1. (111) L12 Ni₃Fe surface (Pm-3m), 8.1 Å film: GGA-PBEsol magnetization M 1.2 μB/atom
2. A15 Mo₃Re: RPBE D(E) averaged from about 0.4 eV below to about 0.4 eV above E_F 0.831 states/eV per atom
3. (100) orthorhombic PdNiSi₂ surface (Pmn2₁), 5.1 Å film: r²SCAN+rVV10 work function Φ 4.6 eV
4. orthorhombic silver sulfide (Cmcm), under -2.4% of biaxial strain in the (001) plane: HSE06@PBE computed width of the largest electronic gap close to E_F 2.292 eV, computed HOMO-LUMO energy gap ΔE_HL 2.292 eV; vs experiment: unstrained Ag2S (monoclinic phase I (distorted anti-PbCl2 type), P21/c): band gap 0.9 eV (synchrotron IR transmission)